RuCuAl in F4̄3m | DFT (PBEsol) | bulk modulus 160 GPa
Ti₃AlC in Pm3̄m | DFT (PBEsol) | bulk modulus 163 GPa [experiment: bulk modulus = 140.4 GPa (powder)]
HfPtSi in F4̄3m, -1.2% biaxial strain in the (001) plane | DFT (PBEsol) | bulk modulus 182 GPa
rocksalt KH | DFT (PBEsol) | bulk modulus 15 GPa [experiment: bulk modulus = 15.6 GPa (powder, high-pressure X-ray diffraction)]
LuScP₂O₈ in I4̄m2 | PET-OMAD-S (machine-learned potential) | bulk modulus 155 GPa
AlH3 in R-3c, at 6 GPa | DFT (PBEsol) | bulk modulus 66 GPa [experiment: AlH3 (R-3c) at ambient pressure: bulk modulus = 40 GPa]
Ni3Pd in P63/mmc | PET-OMat-S (machine-learned potential) | bulk modulus 187 GPa
alpha-Sn in Fd-3m | DFT (PBEsol) | bulk modulus 42 GPa [experiment: bulk modulus = 42.5 GPa (semiconducting form)]
GaScAl2N4 in R-3m | PET-MAD-S 1.6 (machine-learned potential) | bulk modulus 240 GPa
Ta₃VC₄ in Cmmm | DFT (PBEsol) | bulk modulus 333 GPa
In3NAs2 in I-4m2 | PET-OMAD-S (machine-learned potential) | bulk modulus 71 GPa
Na₃YLu₂S₆ in C2/m | DFT (PBEsol) | bulk modulus 51 GPa
antiperovskite La₃InN in Pm3̄m | PET-OMAD-S (machine-learned potential) | bulk modulus 66 GPa
alpha-GeTe in R3m, at 3 GPa | DFT (PBEsol) | bulk modulus 61 GPa [experiment: GeTe (R3m) at ambient pressure: bulk modulus = 49.9 GPa]
NbMoN2 in P63/mmc | DFT (PBEsol) | bulk modulus 358 GPa
TaTiRh₆ in Fm3̄m | PET-OMAD-S (machine-learned potential) | bulk modulus 255 GPa